First-principles data

Compound	Symmetry	System	expt.	Method	Computed band gap [eV]
Ag2BiK3NaSb	Pm	-	-	HSE06	1.27
wurtzite AlP	P6_3mc	(11-20) face, 15.4 Å slab	bulk AlP (F-43m): band gap = 2.5 eV	HSE06@PBE	2.65
orthorhombic SnTi3	-	(010) face, 15.6 Å slab	-	r²SCAN+D3(BJ)	0.00
Cl3Co	R-3	free-standing 2D crystal, 3 layers thick	-	HSE12s	3.73
Bi5SbSe2Te7	Cm	free-standing 2D crystal, 1 monolayer	-	rVV10	0.70
AgCdLiS2Se2Si	P1	-	-	PBEsol	1.35
Fe2NiPt6	Fmmm	-	-	HSEsol	0.00
CaPd2Sn	Pna2_1	(100) face, 3.7 Å slab	-	HSE06	0.00
In3Te	P4/mmm	(110) face, 8.3 Å slab	-	HSE06	0.00
CoLaSb2	P4/nmm	(101) face, 11.9 Å slab	-	HSE06	0.00
ScZnIn2	-	(001) film, about 7 Å thick ({0001} on the underlying hexagonal axes), with Mg for the outermost In	-	WC	0.00
Al2As4BIn	R3m	(11-20) face, 9.8 Å slab	-	HSE06	1.06
HfTaTe6Zr	Cm	-	-	HSE06+D3(BJ)	0.00
In3P2Sb	Cm	-	-	MS-PBEl	0.00
ordered Ba0.5Sr0.5F	R-3m	(11-20) face, 8.8 Å slab	-	HSE06	0.00
CsClF6	R-3m	(11-20) surface, 8.6 Å film	-	PBEsol+D3	2.64
BaCdO2	Pnma	(001) face, 11.9 Å slab	-	HSE03	2.43
CoSiV	Pnma	(001) face, 13.5 Å slab	-	BLYP	0.00
Al2MoO6	P4_2/mnm	(100) face, 9.0 Å slab	-	HSE06	1.97
ScTa8	I4/mmm	-	-	HSE06	0.00
FeOsIn6	Pmn21	-	-	TM	0.28
ordered GaP0.5Sb0.5	C2/m	-	-	HISS	0.00
CaLa4Te5	I4/mmm	-	-	HSE06	0.00
W5Ta3Mo	Imm2	-	-	r2SCAN	0.00